Simulation summary

- TiMgO₃ in R3m: PBEsol average volume per atom 11.6 Å³ per atom; vs observed: TiMgO3 (R-3): volume 10.26 Å³/atom (diffraction)
- AlGaIn₄P₆ in Cm: PBEsol bulk modulus B0 73 GPa
- In₄P₂AsSb in R3m: MACE-MPA-0+D3(BJ) (machine-learned potential) (remark: without LO-TO splitting) highest Γ-point phonon frequency 317 cm^-1
- Ni₉Mn₃Ge₄ in P4/mmm: PBE lattice parameter a 5.293 Å, unit-cell edge length c 6.808 Å